B2 WMo [Pm-3m]; PBEsol + spin-orbit coupling; ρ(300 K) 6.5 μΩ-cm
manganese tin germanide (Mn<sub>3</sub>SnGe<sub>2</sub>) [#191]; GGA-PBEsol; ρ(300 K) 61.0 μΩ-cm
intermetallic NdIrIn<sub>2</sub> [#63]; r²SCAN; ρ(300 K) 40.0 μΩ-cm
L21 InTiNi<sub>2</sub>; r²SCAN; ρ(300 K) 55.0 μΩ-cm
MgPtZn2 [I4/mmm]; PBEsol + spin-orbit coupling; ρ(300 K) 7.8 μΩ-cm
Fe5SiB2 [I4/mcm]; GGA-PBEsol; ρ(300 K) 69.0 μΩ-cm [measured: resistivity 120 μΩ cm (polycrystal, 295 K)]
Y3NiPt2Zn3 [P-62m]; PBEsol + spin-orbit coupling; ρ(300 K) 53.0 μΩ-cm
GdCo2B2 [I4/mmm]; GGA-PBEsol; ρ(300 K) 13.0 μΩ-cm
DyAu₂Si₂ [I4/mmm]; r²SCAN; ρ(300 K) 19.0 μΩ-cm
SmCuPb [P63mc]; r²SCAN; ρ(300 K) 35.0 μΩ-cm
calcium rhodium arsenide (CaRh<sub>6</sub>As<sub>4</sub>) [#187]; r²SCAN; ρ(300 K) 63.0 μΩ-cm
intermetallic CaRhIn [#62]; r²SCAN; ρ(300 K) 19.0 μΩ-cm
intermetallic NiCu<sub>3</sub> [#221]; r²SCAN; ρ(300 K) 3.0 μΩ-cm [measured: Cu0.75Ni0.25 (alloy, Fm-3m): resistivity 30.6 μΩ cm (polycrystal, 293 K, annealed, nominal composition)]
CsCl-type RuZr; r²SCAN; ρ(300 K) 6.1 μΩ-cm
intermetallic BaPtIn<sub>2</sub> [#63]; PBEsol + spin-orbit coupling; ρ(300 K) 30.0 μΩ-cm
intermetallic MgCo [#227]; GGA-PBEsol; ρ(300 K) 25.0 μΩ-cm
L12 AlCu<sub>3</sub>; r²SCAN; ρ(300 K) 4.0 μΩ-cm
WC-type VN [P-6m2]; r²SCAN; ρ(300 K) 20.0 μΩ-cm [measured: VN (NaCl type, Fm-3m): resistivity 85.9 μΩ cm (298 K)]
molybdenum manganese boride (Mo<sub>2</sub>MnB<sub>2</sub>) [#127]; GGA-PBEsol; ρ(300 K) 39.0 μΩ-cm
calcium palladium germanide (Ca<sub>5</sub>Pd<sub>6</sub>Ge<sub>6</sub>) [#229]; r²SCAN; ρ(300 K) 20.0 μΩ-cm
intermetallic Fe<sub>9</sub>Co<sub>7</sub> [#221]; GGA-PBEsol; ρ(300 K) 2.4 μΩ-cm
SrAu3In3 [Pmmn]; r²SCAN; ρ(300 K) 22.0 μΩ-cm
ScRuSi [P-62m]; r²SCAN; ρ(300 K) 89.0 μΩ-cm
SnHf<sub>2</sub>C MAX phase; r²SCAN; ρ(300 K) 15.0 μΩ-cm
yttrium ruthenium silicide (YRu<sub>2</sub>Si<sub>2</sub>) [#139]; r²SCAN; ρ(300 K) 15.0 μΩ-cm
BaAl2Si2 [I4/mmm]; r²SCAN; ρ(300 K) 35.0 μΩ-cm
intermetallic Ho<sub>2</sub>Ni<sub>2</sub>Pb [#65]; r²SCAN; ρ(300 K) 24.0 μΩ-cm
LaPdAg [Pnma]; r²SCAN; ρ(300 K) 29.0 μΩ-cm
CrCoPt2 [P4/mmm]; GGA-PBEsol; ρ(300 K) 6.7 μΩ-cm
intermetallic BaPtSn<sub>3</sub> [#107]; r²SCAN; ρ(300 K) 22.0 μΩ-cm
intermetallic TiIrPtZn [#119]; PBEsol + spin-orbit coupling; ρ(300 K) 10.0 μΩ-cm
calcium nickel boride (Ca<sub>3</sub>Ni<sub>7</sub>B<sub>2</sub>) [#166]; r²SCAN; ρ(300 K) 24.0 μΩ-cm